Calculated properties

compound	symmetry	case	method	volume [Å³ per atom]	experiment
GaP	R-3m	-	DFT-PBE	21.0	GaP (F-43m): volume = 20.24 Å³/atom (diffraction)
MnTe (manganese telluride)	I-4m2	-	DFT (LDA)	27.2	MnTe (P63/mmc): volume = 25.70 Å³/atom (300 K, diffraction)
intermetallic ReNb	Pm-3m	under 4 GPa pressure	PET-OMat-S (machine-learned potential)	16.3	-
BaSrTi$_{2}$O$_{6}$ (BST50)	Pm	(100)-plane biaxial strain: +2.4%	MACE-MPA-0 (machine-learned potential)	13.1	-
ZnGaAlO4	Imma	-	DFT (r2SCAN)	9.9	-
Ge$_{5}$Si$_{2}$C	P3m1	(0001)-plane biaxial strain: -1%	GFN1-xTB (tight binding)	20.6	-
WCrN	P4/nmm	-	DFT-PBE	10.8	-
4H-zinc sulfide	P6$_{3}$mc	(0001)-plane biaxial strain: +3.6%	DFT-PBE	21.2	unstrained ZnS (4-layer polytype, P63mc): volume = 19.81 Å³/atom (diffraction)